Simulation summary

## C16H22O8 (space group P-1), at 3 GPa
r2SCAN+D3(BJ) results
remark: doubtful: two programs disagree under rVV10
hole mass (harmonic mean over directions): 2.054 m_e

## In5SbS9 (space group P31m)
r2SCAN+D3(BJ) results
volume: 23.0 Å³/atom

## VRuFe₂ (space group #123)
vdW-DF-cx results
remark: doubtful: it includes the strain energy of another functional's geometry
formation energy: -0.08 eV/atom

## VBSbO (space group #129)
MS2 results
remark: doubtful: it includes the strain energy of another functional's geometry
formation energy: -0.36 eV/atom

## Sc4ZrO (space group C2/c), +4.5% uniaxial strain along [100]
SevenNet-0 (machine-learned potential) results
volume: 19.4 Å³/atom

## Cr₂GaC MAX phase
optB88-vdW results
theoretical band gap: 0.00 eV
lab value: band gap 0 eV (Cr2AlC type, a metal, no gap)

## Ru₄PtNi (space group #156)
HSE06 results
volume: 13.2 Å³/atom

## UCuP₂ (space group #139)
AM05 results
net magnetic moment: 0.39 μB/atom
lab value: net moment 0.245 μB/atom (by magnetic measurements, on a single crystal)